Simulation summary

Task: estimate the rVV10 result for a 2D sheet of In2SeTe (Cm) (4 monolayers).
Answer: cleavage energy 0.49 J/m²

Q: What does DFT-PBEsol give for Cu substituting for Mo in scheelite-type SrMoO4 (I41/a) (1 in 4) (remark: doubtful: it relaxed to a cell whose proportions differ from the given one's by over 8%)?
A: The calculated widest gap near the Fermi level is 2.209 eV and the calculated gap between filled and empty levels is 0.152 eV.

Task: estimate the DFT (r2SCAN) result for Al substituting for Zn (next to 3 In and 6 La) in LaZnIn (P31m) (1 in 9).
Answer: density of states within about 0.4 eV of the Fermi level 0.622 states/eV per atom

Task: estimate the DFT (r2SCAN) result for RuSi3Th (I4mm).
Answer: lattice constant a 4.227 Å and lattice constant c 9.906 Å

Q: What does PET-OMat-S (machine-learned potential) give for Hf3Se (Cmcm) (remark: without LO-TO splitting)?
A: The highest zone-center phonon frequency is 204 cm⁻¹.

Task: estimate the DFT-PBEsol result for the (11-20) surface of InGaF6 (R-3) (5.2 Å film).
Answer: surface energy 0.68 J/m²

Q: What does OFR2 give for Ag3AsO4 (P-43n)?
A: The density of states within about 0.4 eV of the Fermi level is 0.297 states/eV per atom.

Q: What does PET-MAD-S 1.6 (machine-learned potential) give for CuAg3Al3 (R3)?
A: The elastic constant C44 is 27.15 GPa, the highest zone-centre vibration of the computed cell is 283.1 cm⁻¹, the energy of mixing from Ag4Al3 and Cu4Al3 in the R3 structure is 24.41 meV/atom, the Poisson's ratio (Hill average) is 0.367, the longitudinal speed of sound in a polycrystal is 4.227 km/s and the transverse speed of sound in a polycrystal is 1.939 km/s.

Q: What does hybrid DFT (HSE06) give for a (110)-oriented HgS2Sn surface (P-1) (film 9.2 angstroms in thickness)?
A: The calculated band gap is 0.00 eV.

Q: What does SCAN+rVV10 give for a neutral Pt-site vacancy (V_Pt) in IrPtSi (F-43m) (pure-element reservoirs, 48-atom supercell) (remark: doubtful)?
A: The formation energy is 3.43 eV.

Task: estimate the hybrid DFT (HSE06) result for As3PSi2Zn2 (C2).
Answer: volume 20.9 Å³ per atom

Q: What does HISS give for a (110)-oriented Al2CS surface (I-42d) (film 5.3 angstroms in thickness)?
A: The ionization potential is 5.87 eV.

Q: What does DFT (r2SCAN) give for LaTiO3 (C2/m)?
A: The formation energy is -3.46 eV per atom.

Q: What does hybrid DFT (HSE06) give for Co on the Cu site (Co_Cu) in Cu3NbS3Se (R3m) (1-in-12 replacement)?
A: The calculated widest gap near the Fermi level is 2.323 eV, the calculated gap between filled and empty levels is 2.323 eV, the net spin moment of the cell is 2 μB and the largest spin moment on one atom is 1.960 μB.

Task: estimate the r²SCAN+D3(BJ) result for a (110)-oriented Ge2Lu2O7 surface (C2/m) (film 5.4 angstroms in thickness).
Answer: electron affinity 3.15 eV

Q: What does hybrid DFT (HSE06) give for NiRuW2 (P4/mmm)?
A: The density of states within about 0.4 eV of the Fermi level is 0.425 states/eV per atom.

Task: estimate the DFT-PBEsol result for a (11-20)-oriented CoNi3Pt surface (R3m) (film 6.4 angstroms in thickness).
Answer: mean distance to the nearest neighbour 2.378 Å, distance between the film's outermost nuclei 5.388 Å and shortest distance between two atoms 2.291 Å

Q: What does DFT-PBEsol give for a (11-20)-oriented Cd4HgSe5 surface (R3m) (film 4.3 angstroms in thickness)?
A: The calculated band gap is 1.69 eV.

Q: What does DFT (r2SCAN) give for P substituting for N in Sr3NBi (P63/mmc) (1 in 6)?
A: The substitution energy is 0.60 eV.

Task: estimate the r²SCAN+rVV10 result for a 2D sheet of F12MnTa2 (P-1) (2 monolayers).
Answer: electron affinity 4.01 eV

Q: What does r²SCAN+D3(BJ)-ATM give for Ge on the O site (Ge_O) (site 1 of 4) in CaGa4O7 (C2/c) (1-in-14 replacement)?
A: The substitution energy is 7.23 eV.

Task: estimate the r²SCAN+SOC result for Bi on the Sn site (Bi_Sn) in C2Nb4PSn (P-6m2) (1-in-4 replacement).
Answer: density of states within about 0.4 eV of the Fermi level 0.423 states/eV per atom

Task: estimate the PET-OMat-S (machine-learned potential) result for AgInS2 (Pmn21).
Answer: volume 25.7 Å³ per atom
When AgInS2 (R-3m) is measured, the volume is 19.76 Å³/atom (diffraction).

Q: What does r²SCAN+SOC give for a neutral Ge-site vacancy (V_Ge) in C3Ge2N3Zr8 (P-3m1) (pure-element reservoirs, 48-atom supercell)?
A: The formation energy is 2.13 eV.